PBE run on SnPbSTe in R3m, (0001)-plane biaxial strain: +1.2% finished: volume = 30.6 Å³/atom
r2SCAN+rVV10 run on PtAg in P-6m2 finished: calculated band gap = 0.00 eV
PBEsol run on SiO2 in I41/amd, (100)-plane biaxial strain: +3% (remark: without LO-TO splitting) finished: highest optical phonon frequency at Γ = 954 1/cm [lab value: unstrained SiO2 (P42/mnm): highest zone-centre phonon = 966.2 cm⁻¹ (Raman)]
GW (G0W0@PBE) run on C5Si in P3m1, (0001)-plane biaxial strain: +0.75% finished: calculated band gap = 2.27 eV
PBE+SOC run on AlMn in Pm-3m finished: density of states within about 0.2 eV of the Fermi energy = 1.002 states/eV per atom, avg. Fermi velocity vF = 2.586 10⁵ m/s, maximum site-projected spin moment = 1.814 Bohr magnetons [lab value: AlMn (τ, P4/mmm): ordered moment = 1.94 μB (for Mn)]
PBE+D3(BJ) run on HfPtS4 in P2/m finished: volume = 19.8 Å³/atom
PBE run on TaPb2AlO6 in Pmm2 (remark: doubtful: it includes the strain energy of another functional's geometry) finished: ΔEf = -2.18 eV atom⁻¹
PBE run on MoSeTe, 2D form, +1.2% in-plane uniaxial strain perpendicular to the shortest lattice vector finished: E(ε) − E(0) = 1.206 meV per atom, σ2D (uniaxial, tensile positive) = 1.007 N/m
PET-MAD-S 1.6 (machine-learned potential) run on Mo3ZrN4 in P-6m2, 6% unlike-species pairs, P3m1 ordering finished: ΔEf = -0.72 eV atom⁻¹
r2SCAN run on IrCu3 in Cmmm, at 12 GPa finished: calculated band gap = 0.00 eV
PBE run on Y in Fm-3m, at 6 GPa finished: calculated band gap = 0.00 eV [lab value: Y (phase not stated) at ambient pressure: band gap = 0 eV (metallic, no gap)]
PET-MAD-S 1.6 (machine-learned potential) run on HgBaGeSe4 in Ama2, [001], [010] shear strain component = +5.4% finished: E(ε) − E(0) = 5.648 meV per atom, stress in shear = 1.058 GPa
PBEsol run on Mo2BC in I-4m2, (001)-plane biaxial strain: -2% finished: density of states within about 0.2 eV of the Fermi energy = 0.516 states/eV per atom, E(ε) − E(0) = 5.040 meV per atom, ⟨σ∥⟩ (tension positive) = -0.173 GPa
PBE+D3(BJ) run on L-SbOF finished: volume = 16.4 Å³/atom [lab value: volume = 16.62 Å³/atom (diffraction)]
PBEsol run on ZrMoN2 in P-3m1, -1.5% biaxial strain in the (11-20) plane finished: calculated band gap = 0.00 eV
SevenNet-l3i5 (machine-learned potential) run on Sc2GaN3 in P-3m1 finished: ΔEf = -1.31 eV atom⁻¹
bond-order (force field) run on wurtzite ZnTe in P63mc (remark: without LO-TO splitting) finished: highest optical phonon frequency at Γ = 242 1/cm [lab value: ZnTe (zinc blende, F-43m): highest zone-centre phonon = 177 cm⁻¹ (single crystal, 300 K, off-resonance Raman)]
PBE run on CdCuO2 in P-4m2 finished: calculated band gap = 0.00 eV
MACE-MPA-0 (machine-learned potential) run on Ag2La2Si3O10 in I4/mmm (remark: doubtful: the cell is unstable against strain in DFT) finished: elastic tensor component C11 = 273.1 GPa, elastic tensor component C12 = 119.8 GPa, elastic tensor component C13 = 92.48 GPa, elastic tensor component C33 = 175.5 GPa, elastic tensor component C44 = -13.60 GPa
PBE run on CoSc2LuSi3 in C2/m finished: maximum site-projected spin moment = 0.000 Bohr magnetons
GFN1-xTB (tight binding) run on ordered CuBr0.5I0.5 in R3m finished: lowest optical-branch frequency at the BZ center (negative for an imaginary mode) = 44.01 1/cm
PBE run on Os2CsO6 in Fd-3m, +2% [001] uniaxial strain finished: ρ = 7.386 g cm⁻³, average nearest-neighbour interatomic distance = 2.073 Å, distance from cesium to the closest atom in its first coordination shell = 3.186 Å, largest Cs–ligand distance in the first coordination shell = 3.267 Å, mean transverse strain ε_trans = -0.534 %
PBE run on VGaO4 in Cmmm finished: lowest optical-branch frequency at the BZ center (negative for an imaginary mode) = -387.8 1/cm
LDA run on wurtzite AlAs in P63mc finished: elastic tensor component C13 = 35.88 GPa, elastic tensor component C33 = 155.0 GPa, elastic tensor component C44 = 34.00 GPa, Voigt-Reuss-Hill Poisson ratio ν_VRH = 0.265, Vickers hardness (empirical model) = 6.276 GPa, isotropic aggregate VP = 5.854 km s⁻¹ [lab value: AlAs (F-43m): Poisson's ratio = 0.27, longitudinal speed of sound = 5.7 km/s (approximate, derived from GaAs/AlAs superlattice line frequencies with elastic model, along growth axis, Raman folded acoustic phonons); AlAs (zincblende, F-43m): Vickers hardness = 5 GPa]
PBEsol run on VGaRb4F12 in P-3m1, -1.5% [0001] uniaxial strain (remark: without LO-TO splitting) finished: highest optical phonon frequency at Γ = 685 1/cm
r2SCAN run on AlGa2N3 in C2/m finished: ρ = 6.400 g cm⁻³, average nearest-neighbour interatomic distance = 2.062 Å, a-axis length = 9.311 Å, b = 4.160 Å, cell parameter along the c axis = 5.888 Å, conventional unit cell angle β = 108.5 deg
PBE run on GeSi2O6 in C222, +0.8% uniaxial strain along [100] finished: a-axis length = 5.209 Å, b = 9.093 Å, cell parameter along the c axis = 5.673 Å, ρ = 2.778 g cm⁻³, average nearest-neighbour interatomic distance = 1.639 Å, distance from silicon to the closest atom in its first coordination shell = 1.623 Å
MACE-MPA-0 (machine-learned potential) run on ordered Ta0.4Nb0.6P in Immm finished: ΔEf = -0.56 eV atom⁻¹
PBEsol run on PdNiAuZn in P42/mmc finished: calculated band gap = 0.00 eV
PET-OMAD-S (machine-learned potential) run on AlGaMgO4 in Imma, (001)-plane biaxial strain: +1% finished: E(ε) − E(0) = 1.397 meV per atom, ⟨σ∥⟩ (tension positive) = 2.200 GPa
PBEsol run on MgZnO2 in P4/mmm, -3% uniaxial strain along [100] (remark: without LO-TO splitting) finished: highest optical phonon frequency at Γ = 483 1/cm
MACE-MPA-0 (machine-learned potential) run on ordered InAl0.5Ga0.5O3 in R3 finished: ΔEf = -2.11 eV atom⁻¹